Al2 Ni1 Ru1 (space group I-4m2) was studied in DFT (r2SCAN), where its average volume per atom equals 13 Å^3/atom.
Within DFT (r2SCAN), Mo3 Nb2 W1 (space group Cmmm) is found to have an average volume per atom of 16 Å^3/atom.
Within DFT (PBEsol), Ag1 Cu1 Ti4 Zr6 (space group I4/mmm) is found to have an average volume per atom of 19 Å^3/atom.
Mn2 N1 (space group P6_3/mmc) (+2.4% biaxial strain in the (0001) plane) was studied in hybrid DFT (HSE06), where its average volume per atom equals 9 Å^3/atom.
In the lab, unstrained GaAs (F-43m) shows a volume of 22.59 Å³/atom (diffraction). Within DFT (LDA), wurtzite GaAs (-1.5% biaxial strain in the (11-20) plane) is found to have an average volume per atom of 22 Å^3/atom.
PdAgN2 (space group R-3m) was studied in DFT (r2SCAN), where its average volume per atom equals 13 Å^3/atom.
Rb2 S3 Sc1 Se1 Y1 (space group Pm) was studied in SevenNet-0 (machine-learned potential), where its average volume per atom equals 27 Å^3/atom.
Experiment gives O2 S1 Sc2 (P63/mmc) a volume of 13.43 Å³/atom (diffraction). Within DFT (PBEsol), O2 S1 Sc2 (space group P-3m1) is found to have an average volume per atom of 13 Å^3/atom.
Within DFT (PBEsol), Ta2Nb2AsN3 (space group Pmm2) (+1.6% biaxial strain in the (001) plane) is found to have an average volume per atom of 12 Å^3/atom.
In the lab, unstrained TiCo3 (Pm-3m) shows a volume of 11.38 Å³/atom (diffraction). Within DFT (PBEsol), gamma′-TiCo3 (-1.2% biaxial strain in the (110) plane) (remark: doubtful: the cells may be in different spin or electronic states, so their differences needn't come from the stated change) is found to have an average volume per atom of 11 Å^3/atom.
Within DFT (PBEsol), Cd1 S3 Se2 Sn4 (space group I4mm) is found to have an average volume per atom of 24 Å^3/atom.
La3AuZn2 (space group P4/mmm) was studied in DFT (r2SCAN), where its average volume per atom equals 27 Å^3/atom.
Al3 B1 N2 Sb2 (space group Cm) was studied in DFT (LDA), where its average volume per atom equals 16 Å^3/atom.
Zr6NiIn2 (space group P-62m) was studied in hybrid DFT (HSE06), where its average volume per atom equals 22 Å^3/atom.
In experiments on Au (Fm-3m), the volume is 16.88 Å³/atom (293 K, diffraction). Within PET-OMat-S (machine-learned potential), face-centered cubic Au is found to have an average volume per atom of 18 Å^3/atom.
Within MACE-MPA-0 (machine-learned potential), zinc-blende BeS (space group F-43m) (at 3 GPa) is found to have an average volume per atom of 14 Å^3/atom.